According to DFT-LDA, Co₃Ti₃GeSi₂ (No. 174) (-2.4% uniaxial strain parallel to [11̄00]) has a lattice parameter along the a axis of 5.863 Å, a cell parameter along the c axis of 3.668 Å, a ρ_calc of 6.734 g/cm³, an average nearest-neighbour interatomic distance of 2.357 Å, a shortest Si nearest-neighbour distance of 2.247 Å and a longest center-to-vertex distance in the Si coordination polyhedron of 2.565 Å.

At the PBE+D3(BJ) level, ZrPbN₂ (No. 156) (at 1.5 GPa) shows a lattice parameter along the a axis of 3.503 Å, a cell parameter along the c axis of 7.105 Å, a ρ_calc of 7.178 g/cm³, an average nearest-neighbour interatomic distance of 2.125 Å, a shortest Zr nearest-neighbour distance of 2.038 Å and a longest center-to-vertex distance in the Zr coordination polyhedron of 2.083 Å.

According to PBE+U, ScCrV2O8 (C2/m) has a lattice parameter along the a axis of 8.517 Å, a b-axis lattice constant of 5.706 Å, a cell parameter along the c axis of 6.381 Å and a lattice angle β of the conventional cell of 90.30 °.

According to r2SCAN meta-GGA, Pb₄HgPd (No. 97) has a lattice parameter along the a axis of 7.439 Å, a cell parameter along the c axis of 5.724 Å, a ρ_calc of 11.91 g/cm³, an average nearest-neighbour interatomic distance of 3.049 Å, a shortest Pd nearest-neighbour distance of 2.862 Å and a longest center-to-vertex distance in the Pd coordination polyhedron of 3.142 Å.

According to DFT (PBE), Al₂W₃Ti₃C₄ (No. 164) has a lattice parameter along the a axis of 3.027 Å, a cell parameter along the c axis of 18.74 Å, a ρ_calc of 8.903 g/cm³ and an average nearest-neighbour interatomic distance of 2.231 Å.

At the DFT (PBEsol) level, alpha-CsSO₂F (under biaxial strain of -2% in the (001) plane) shows a lattice parameter along the a axis of 8.689 Å, a b-axis lattice constant of 6.192 Å, a cell parameter along the c axis of 7.959 Å, a ρ_calc of 3.349 g/cm³, an average nearest-neighbour interatomic distance of 1.848 Å and a shortest F nearest-neighbour distance of 1.752 Å. Experimentally, CsSO2F (Pnma) has a = 7.91, b = 6.661, c = 7.989 Å (powder, on the paper's own axes).

According to r2SCAN meta-GGA, a nanosheet of ordered Sb₂Se₁.₅Te₁.₅ has a lattice parameter along the a axis of 4.160 Å, a b-axis lattice constant of 7.214 Å, an average nearest-neighbour interatomic distance of 2.887 Å, a z_max − z_min of the atomic positions of 7.281 Å, a shortest Te nearest-neighbour distance of 2.903 Å and a longest center-to-vertex distance in the Te coordination polyhedron of 3.186 Å.

According to r2SCAN meta-GGA, Nb2TiWO8 (Cm) (+1.5% uniaxial strain along [001]) has a lattice parameter along the a axis of 12.72 Å, a b-axis lattice constant of 3.913 Å, a cell parameter along the c axis of 6.474 Å, a ρ_calc of 5.917 g/cm³, an average nearest-neighbour interatomic distance of 1.909 Å and a shortest Ti nearest-neighbour distance of 1.942 Å.

According to r2SCAN meta-GGA, Pt₅Se₄ (No. 14) (under biaxial strain of -4.5% in the (001) plane) has a lattice parameter along the a axis of 6.317 Å, a b-axis lattice constant of 4.448 Å, a cell parameter along the c axis of 11.69 Å, a ρ_calc of 13.28 g/cm³, an average nearest-neighbour interatomic distance of 2.402 Å and a shortest Pt nearest-neighbour distance of 2.386 Å. In experiments on Pt5Se4 (P21/c), a = 6.584, b = 4.602, c = 11.1 Å (single crystal, X-ray diffraction, on the paper's own axes). In experiments on unstrained Pt5Se4 (luberoite, P21/c), the density is 13.02 g/cm³ (calculated from X-ray cell).

According to rev-vdW-DF2, Sn2OH2 (C2/m) (+0.75% biaxial strain in the (010) plane) has a lattice parameter along the a axis of 9.118 Å, a b-axis lattice constant of 7.687 Å, a cell parameter along the c axis of 4.915 Å, a ρ_calc of 4.943 g/cm³, an average nearest-neighbour interatomic distance of 2.003 Å and a shortest Sn nearest-neighbour distance of 1.921 Å.

According to DFT (PBE), GaAlNP (Pmm2) (+1% uniaxial strain along [100]) has a lattice parameter along the a axis of 3.545 Å, a b-axis lattice constant of 3.573 Å, a cell parameter along the c axis of 4.920 Å, a ρ_calc of 3.775 g/cm³, an average nearest-neighbour interatomic distance of 2.089 Å and a shortest N nearest-neighbour distance of 1.984 Å.

According to DFT (PBE), Ni₂LiP (No. 165) has a lattice parameter along the a axis of 6.731 Å and a cell parameter along the c axis of 6.747 Å.

According to DFT (PBEsol), Gd2O2Se (P-3m1) (+0.75% uniaxial strain along [0001]) has a lattice parameter along the a axis of 3.844 Å, a cell parameter along the c axis of 6.865 Å, a ρ_calc of 8.043 g/cm³, an average nearest-neighbour interatomic distance of 2.432 Å, a shortest O nearest-neighbour distance of 2.295 Å and a longest center-to-vertex distance in the O coordination polyhedron of 2.304 Å. In experiments on unstrained Gd2O2Se (P-3m1), a = 3.891, c = 6.883 Å (single crystal, single-crystal diffraction).

According to DFT (PBEsol), Ir₂FeMoB₂ (No. 31) (under biaxial strain of -1% in the (010) plane) has a lattice parameter along the a axis of 3.302 Å, a b-axis lattice constant of 6.171 Å, a cell parameter along the c axis of 6.592 Å, a ρ_calc of 13.79 g/cm³, an average nearest-neighbour interatomic distance of 2.220 Å and a shortest Ir nearest-neighbour distance of 2.113 Å.

At the rev-vdW-DF2 level, CuGeSb₂S₅ (No. 156) (under biaxial strain of -0.5% in the (0001) plane) shows a lattice parameter along the a axis of 3.776 Å, a cell parameter along the c axis of 15.01 Å, a ρ_calc of 4.838 g/cm³, an average nearest-neighbour interatomic distance of 2.610 Å, a shortest S nearest-neighbour distance of 2.495 Å and a longest center-to-vertex distance in the S coordination polyhedron of 2.875 Å.

At the DFT (PBEsol) level, AlB₅N₆ (No. 146) (at 4 GPa) shows a lattice parameter along the a axis of 4.575 Å, a cell parameter along the c axis of 12.92 Å, a ρ_calc of 3.512 g/cm³, an average nearest-neighbour interatomic distance of 1.584 Å, a shortest B nearest-neighbour distance of 1.535 Å and a longest center-to-vertex distance in the B coordination polyhedron of 1.669 Å.

According to DFT (PBEsol), ordered Cd₀.₂₅Zn₀.₇₅Se₀.₂₅Te₀.₇₅ (No. 156) (at 3 GPa) has a lattice parameter along the a axis of 4.191 Å, a cell parameter along the c axis of 13.94 Å, a ρ_calc of 6.034 g/cm³, an average nearest-neighbour interatomic distance of 2.556 Å, a shortest Te nearest-neighbour distance of 2.568 Å and a longest center-to-vertex distance in the Te coordination polyhedron of 2.706 Å.

According to DFT (PBE), BaSrZr2O6 (Imm2) has a lattice parameter along the a axis of 5.928 Å, a b-axis lattice constant of 8.338 Å, a cell parameter along the c axis of 5.934 Å, a ρ_calc of 5.699 g/cm³, an average nearest-neighbour interatomic distance of 2.216 Å and a shortest Ba nearest-neighbour distance of 2.687 Å.

According to DFT (PBEsol), Cu₂Ir (No. 139) (under biaxial strain of -1.5% in the (110) plane) has a lattice parameter along the a axis of 2.637 Å, a cell parameter along the c axis of 10.53 Å, a ρ_calc of 14.49 g/cm³, an average nearest-neighbour interatomic distance of 2.504 Å, a shortest Cu nearest-neighbour distance of 2.468 Å and a longest center-to-vertex distance in the Cu coordination polyhedron of 2.637 Å.

According to PBE+U, CrCuTl₄F₈ (No. 123) has a lattice parameter along the a axis of 4.090 Å and a cell parameter along the c axis of 15.29 Å.

According to DFT (PBE), Mg2Ir5NiB2 (P4/mbm) has a lattice parameter along the a axis of 9.380 Å and a cell parameter along the c axis of 2.929 Å.

According to PBE+U, TaCrCaO₅ (No. 15) has a lattice parameter along the a axis of 6.764 Å, a b-axis lattice constant of 9.515 Å, a cell parameter along the c axis of 7.483 Å and a lattice angle β of the conventional cell of 114.1 °.

At the DFT (PBE) level, AuLi₂Ge (No. 216) (at 4.5 GPa) shows a lattice parameter along the a axis of 6.130 Å, a ρ_calc of 8.175 g/cm³, an average nearest-neighbour interatomic distance of 2.654 Å, a shortest Ge nearest-neighbour distance of 2.654 Å, a longest center-to-vertex distance in the Ge coordination polyhedron of 2.654 Å and a change in cell volume of -5.858 %. Measurements on AuLi2Ge (F-43m) at ambient pressure find a = 6.17 Å (diffraction).

According to DFT (PBEsol), Hf5TiC2N4 (P-3m1) has a lattice parameter along the a axis of 3.175 Å, a cell parameter along the c axis of 15.50 Å, a ρ_calc of 12.52 g/cm³ and an average nearest-neighbour interatomic distance of 2.229 Å.